First-principles data

Q: What does DFT-PBEsol give for CoFe₂Ni (P4/mmm) (at 5 gigapascals) (remark: doubtful)?
A: The DOS within ~0.4 eV of E_F is 1.075 states/eV per atom and the DOS spin polarization near E_F is -66.52 %.

Q: What does PW91 give for GeMn₃ (Pm3̄m) (remark: doubtful)?
A: The largest local magnetic moment (spin contribution) is 1.706 Bohr magnetons.
Measurements on it find an ordered moment of 0.87 μB (powder, for Mn, saturation magnetisation per Mn).

Task: estimate the DFT-PBEsol result for w-aluminum nitride (+1.6% (101̄0) biaxial strain, out-of-plane dimension fixed) (remark: without LO-TO splitting).
Answer: maximum zone-center phonon frequency (no LO-TO splitting) 689 1/cm
Measurements on AlN (F-43m) find a highest zone-centre phonon of 646 cm⁻¹ (film, infrared spectroscopic ellipsometry).

Task: estimate the DFT-r2SCAN result for AlCo₇Mo₃Nb₂ (R3m).
Answer: total magnetic moment per atom 0.90 μB per atom